Computed values

We ran DFT (r2SCAN) on Lu$_{2}$Ti$_{4}$O$_{11}$ [#15] and found that its V/N is 11.6 Å^3/atom.

When PbZrF6 [Cmme] is calculated with DFT (r2SCAN), the V/N is 14.1 Å^3/atom.

We ran DFT (r2SCAN) on Rb2Cu(H2P2O7)2·2H2O [P-1] and found that its V/N is 12.2 Å^3/atom.

When Ba3Sc2F12 [P4/mbm] is calculated with DFT (r2SCAN), the V/N is 14.8 Å^3/atom.

When LaAs2 [Cc] is calculated with DFT (r2SCAN), the V/N is 25.6 Å^3/atom. Experiment gives it a volume of 24.90 Å³/atom (295 K, diffraction).

When InAlTe$_{2}$ [#140] is calculated with r2SCAN+rVV10, the V/N is 30.3 Å^3/atom.

We ran r2SCAN+U on NaHoNiWO$_{6}$ [#4] and found that its V/N is 11.2 Å^3/atom. Measurements on NaHoNiWO6 (P21) find a volume of 11.34 Å³/atom (300 K, diffraction).

We ran DFT (r2SCAN) on ZnAlCr$_{4}$S$_{8}$ [#216] and found that its V/N is 17.9 Å^3/atom.

We ran DFT (r2SCAN) on ThRb$_{2}$F$_{6}$ [P$\bar{6}$2m] and found that its V/N is 17.3 Å^3/atom. Experimentally, it has a volume of 17.29 Å³/atom (diffraction).

We ran r2SCAN+U on Sr2YMoO6 [C2/m] and found that its V/N is 14.0 Å^3/atom.

We ran DFT (r2SCAN) on Ba$_{4}$Hf$_{3}$TiO$_{12}$ [#38] and found that its V/N is 14.2 Å^3/atom.

When AlVO$_{4}$ [#63] is calculated with DFT (r2SCAN), the V/N is 10.8 Å^3/atom.

We ran DFT (r2SCAN) on Gd5Y3O12 [I212121] and found that its V/N is 15.4 Å^3/atom.

We ran DFT (r2SCAN) on Ag2HgSiSe2S2 [C2] and found that its V/N is 23.9 Å^3/atom.

When MgIn$_{2}$GeN$_{4}$ [#121] is calculated with DFT (r2SCAN), the V/N is 13.6 Å^3/atom.

We ran r2SCAN+U on SrMn$_{2}$(P$_{2}$O$_{7}$)$_{2}$ [#2] and found that its V/N is 12.3 Å^3/atom.

When MgCd$_{3}$Te$_{4}$ [#38] is calculated with r2SCAN+rVV10, the V/N is 34.3 Å^3/atom.

We ran r2SCAN+rVV10 on Pb$_{6}$Se$_{5}$ [#12] and found that its V/N is 29.9 Å^3/atom.

We ran DFT (r2SCAN) on PuIr$_{3}$B$_{2}$ [#191] and found that its V/N is 13.5 Å^3/atom.

When Nb$_{4}$B$_{3}$C$_{2}$ [#63] is calculated with DFT (r2SCAN), the V/N is 10.6 Å^3/atom. Experimentally, Nb4B3C2 (Cmcm) has a volume of 10.55 Å³/atom (diffraction).

We ran r2SCAN+U on NaNdFeWO$_{6}$ [#4] and found that its V/N is 12.1 Å^3/atom.

When Dy2CdS4 [Fd-3m] is calculated with r2SCAN+rVV10, the V/N is 25.0 Å^3/atom.

When CuGa$_{5}$S$_{8}$ [#111] is calculated with DFT (r2SCAN), the V/N is 20.6 Å^3/atom.

We ran DFT (r2SCAN) on LiAlCl$_{4}$ [#14] and found that its V/N is 24.6 Å^3/atom. In experiments on LiAlCl4 (P21/c), the volume is 24.63 Å³/atom (diffraction).

We ran DFT (r2SCAN) on KScO$_{2}$ [#166] and found that its V/N is 13.7 Å^3/atom.

When Na$_{2}$CN$_{2}$ [#12] is calculated with DFT (r2SCAN), the V/N is 12.8 Å^3/atom.

When CdInAsS [R3m] is calculated with r2SCAN+rVV10, the V/N is 26.7 Å^3/atom.

When ZrNF [P21/c] is calculated with DFT (r2SCAN), the V/N is 12.7 Å^3/atom.

When SrMgNiH$_{4}$ [#198] is calculated with DFT (r2SCAN), the V/N is 11.6 Å^3/atom. Measurements on it find a volume of 11.71 Å³/atom (diffraction).

We ran DFT (r2SCAN) on Rb$_{2}$LiPO$_{4}$ [#36] and found that its V/N is 15.6 Å^3/atom. In experiments on it, the volume is 15.45 Å³/atom (296 K, diffraction).

When TiO(SO4) [Pnma] is calculated with DFT (r2SCAN), the V/N is 13.7 Å^3/atom. In the lab, it shows a volume of 12.95 Å³/atom (298 K, diffraction).

We ran r2SCAN+rVV10 on CdI2-type GeI2 [P-3m1] and found that its V/N is 35.5 Å^3/atom. In the lab, GeI2 (P-6m2) shows a volume of 32.94 Å³/atom (diffraction).